First-principles data

* Ca₂UN₃ in C2/m: DFT-r2SCAN modulus of rigidity (G) 77 GPa, Young modulus 194 GPa
* LiCu₄Sb in F4̄3m: DFT-PBEsol volume 13.7 Å3/atom
* Hf3C2Te in P63/mmc: DFT-r2SCAN mass per unit volume 12.07 g/cm^3, energy relative to the most stable decomposition products 44 meV atom⁻¹, E_coh 7.07 eV atom⁻¹, density of states at the Fermi energy 0.16 per eV per atom
* MgBe₃Te₄ in Pmn2₁: DFT-HSE06 calculated bandgap energy 3.04 eV
* NaGaSb2 in P21/c: r2SCAN+rVV10 mass per unit volume 4.61 g/cm^3, E_coh 2.72 eV atom⁻¹
* Fr₃WAsSe₃ in Pnma: DFT-r2SCAN modulus of rigidity (G) 4 GPa, Young modulus 12 GPa
* β-WB in Cmcm, (010) surface: DFT-r2SCAN surface energy σ 2.61 J/m^2
* Al17P18H3 in Cm: DFT-r2SCAN modulus of rigidity (G) 45 GPa, Young modulus 114 GPa
* RbNi₁₂Be₈CdAs₄ in Pmmm: DFT-r2SCAN mass per unit volume 6.29 g/cm^3, energy relative to the most stable decomposition products 64 meV atom⁻¹, E_coh 4.19 eV atom⁻¹, density of states at the Fermi energy 0.43 per eV per atom
* BaLa₁₂ in P3̄: a learned potential, on slabs that it relaxed and DFT didn't mean surface energy γ of the equilibrium morphology (slabs relaxed by ML force field, not by DFT) 0.64 J/m^2, area fraction of the dominant facet family in the Wulff shape (MLIP-relaxed slabs, no DFT relaxation) 48 %, flatness of the Wulff polyhedron based on surface slabs relaxed only with a machine-learned force field 2.15, elongation of the equilibrium crystal shape from slabs relaxed with a machine-learned potential rather than DFT 1, Wulff shape sphericity (MLIP-relaxed slabs, no DFT relaxation) 0.84
* Se5S in P1: DFT-HSE06 calculated smallest direct gap 2.34 eV, calculated band gap in the presence of spin-orbit coupling 2.06 eV
* Sr₈Bi₂Te₅ in I4/mmm: DFT-HSE06 calculated bandgap energy 0.00 eV
* CsGaSe₂ in C2/m, (201̄) slab: r2SCAN+rVV10 E_vac − E_VBM 4.72 eV
* CaRh₂Zn₃ in P6/mmm, (202̄1) slab: DFT-PBEsol surface energy σ 1.40 J/m^2
* Pr₂Ti₃O₉ in P3̄c1: DFT-r2SCAN volume 12.3 Å3/atom
* CdP₂ in Pna2₁: r2SCANh volume 23.3 Å3/atom [expt.: volume = 23.07 Å³/atom (diffraction)]